At the HSE06 hybrid DFT level, Sr2BaCd3Pb2Te8 (space group C2/m) (remark: doubtful: it includes the strain energy of another functional's geometry) shows an alloy formation enthalpy from the P2/m parent compounds SrBa2PbTe4 and SrCd2PbTe4 of 36.34 meV per atom.
According to DFT (PBEsol), PbCd2Hg2Se5 (space group P1) has a theoretical largest eigenvalue gap in the neighborhood of the Fermi level of 0.771 eV and a theoretical highest occupied to lowest unoccupied eigenvalue gap of 0.771 eV.
According to r2SCAN meta-GGA, the (110) surface of Ru4FeAl5 (space group P4/mmm) (8.4 Å film) (remark: doubtful) has a surface energy per unit area of 2.2 J m-2.
At the HSE06 hybrid DFT level, KZnB3O6 (space group P-1) shows a cell length a of 6.865 angstrom, a b of 6.894 angstrom and a cell length c of 7.069 angstrom. In the lab, KZnB3O6 (P-1) shows a = 6.744, b = 6.926, c = 7.072 Å (triclinic, edge-sharing BO4, 298 K, powder XRD, on the paper's own axes).
At the HSE03 level, the NbRh(001) surface (space group P2/m) (film thickness 4.5 Å) (remark: doubtful: it includes the strain energy of another functional's geometry) shows a surface energy per unit area of 2.2 J m-2.
According to HSE06 hybrid DFT, neutral Se_Co (4-fold site) in Co5Se8 (space group I-4m2) (26-atom simulation cell, Se-rich chemical potentials) (remark: doubtful: it includes the strain energy of another functional's geometry) has a defect formation energy of 0.5 eV.
At the r2SCAN meta-GGA level, the LaAuGaAl2(100) surface (space group Imm2) (film thickness 4.3 Å) shows an E_vac − EF of 4.1 eV.
According to r2SCAN meta-GGA, SrCuBiS3 (space group P2_1/m) has a mean atomic volume of 24 Å^3/atom.